- Sn₄CuAg₄Au (Pm): PET-OMat-S (machine-learned potential) cell volume per atom 22.0 Å³ per atom
- AuFe (R3̄m), FM spin arrangement: r2SCAN meta-GGA average DOS within approximately ±0.4 eV of the Fermi level 0.819 states/eV per atom, spin polarization around the Fermi energy -67.77 %, largest on-site spin moment 3.120 μB; vs experimental value: AuFe (P4/mmm): ordered moment 2.5 μB (film, for Fe)
- MoCrB₂ (Amm2): mBEEF cell volume per atom 9.2 Å³ per atom
- C₈H₉IN₂O₃ (P1̄): HSE03+SOC (remark: doubtful) electron effective mass m* 3.45 m₀
- Nb2MoSiGe5 (C2): r2SCAN meta-GGA ΔEf -0.26 eV per atom
- CoMn₂N (P6̄m2): SevenNet-0 (machine-learned potential) cell volume per atom 10.2 Å³ per atom
- MgGe₂ (P4₂/mnm): rev-vdW-DF2 cell volume per atom 25.3 Å³ per atom
- PdRu₃Mn₈ (P4/mmm): r2SCAN meta-GGA (remark: doubtful: it relaxed to a cell whose proportions differ from the given one's by over 8%) ΔEf 0.01 eV per atom
- PdFe₃ (Cmmm): DFT-LDA calculated bandgap energy 0.00 eV
- Hg₄CdSe₂Te₃ (C2/m), under an applied pressure of 3 GPa: r2SCAN meta-GGA lattice parameter a 13.75 angstrom, b lattice parameter 4.115 angstrom, c-axis lattice parameter 10.20 angstrom, density 9.524 g/cm^3, mean NN distance 2.870 angstrom, shortest Cd–neighbor distance in the first coordination shell 2.885 angstrom
- InAl4AsPSb3 (P1), P1 order with 80% unlike pairs: PET-OMAD-S+D3(BJ) (machine-learned potential) ΔEf -0.14 eV per atom
- Cs2AuI3Br2 (P-1): HSE06 hybrid DFT calculated Eg (direct) 0.654 eV